Simulation summary

Q: What does PBEsol+U give for MnGeO4 [Cmmm, No. 65] (+2% equibiaxial strain in (001))?
A: The net magnetic moment μ is 0.00 μ_B/atom.

Task: estimate the DFT (PBEsol) result for L12 Ni3Mn.
Answer: net magnetic moment μ 1.13 μ_B/atom
Measurements on Ni3Mn (Pm-3m) find a saturation moment per atom of 1.02 μB (Cu3Au type (L1_2)).

Task: estimate the DFT (PBE) result for CoPd [R-3m, No. 166] (uniaxial strain ε = +0.75% along [0001]).
Answer: net magnetic moment μ 1.08 μ_B/atom
Experimentally, unstrained CoPd (phase not stated) has a saturation moment per atom of 1.16 μB.

Task: estimate the DFT (PBEsol) result for KLaCr2O6 [P4/mmm, No. 123] (at a pressure of 8 GPa).
Answer: net magnetic moment μ 0.40 μ_B/atom

Task: estimate the DFT (PBEsol) result for FeCo9 [P-6m2, No. 187].
Answer: net magnetic moment μ 1.67 μ_B/atom

Task: estimate the DFT-LDA result for Mo4AlSe8 [F-43m, No. 216].
Answer: net magnetic moment μ 0.00 μ_B/atom

Q: What does DFT-LDA give for HfVO4 [Pmn21] (remark: doubtful)?
A: The net magnetic moment μ is 0.16 μ_B/atom.

Task: estimate the HSE03 result for Sr2GeReO6 [P-3m1] (remark: not the ground state).
Answer: net magnetic moment μ 0.30 μ_B/atom

Q: What does r2SCAN meta-GGA give for WVS2Se2 [P3m1]?
A: The net magnetic moment μ is 0.15 μ_B/atom.

Task: estimate the PW91 result for a 2D form of HfZrVSe6.
Answer: net magnetic moment μ 0.20 μ_B/atom

Task: estimate the DFT (PBE) result for CoFe [R-3m].
Answer: net magnetic moment μ 1.95 μ_B/atom
In the lab, CoFe (Pm-3m) shows a saturation moment per atom of 2.5 μB (0 K).

Task: estimate the PBE+U result for TlFeInO3 [Pnma, No. 62].
Answer: net magnetic moment μ 0.00 μ_B/atom

Task: estimate the DFT (PBEsol) result for Ti3Co3Ge2Si [P-62m, No. 189].
Answer: net magnetic moment μ 0.03 μ_B/atom

Q: What does DFT-LDA give for ZnMnTe2 [Pmmm, No. 47]?
A: The net magnetic moment μ is 0.00 μ_B/atom.

Q: What does DFT (PBE) give for NiPt [Imm2, No. 44]?
A: The net magnetic moment μ is 0.48 μ_B/atom.
In experiments on Ni0.5Pt0.5 (alloy, Fm-3m), the saturation moment per atom is 0.22 μB (average moment per atom).

Q: What does revTPSS give for Fe3Co5 [Pmm2, No. 25]?
A: The net magnetic moment μ is 2.14 μ_B/atom.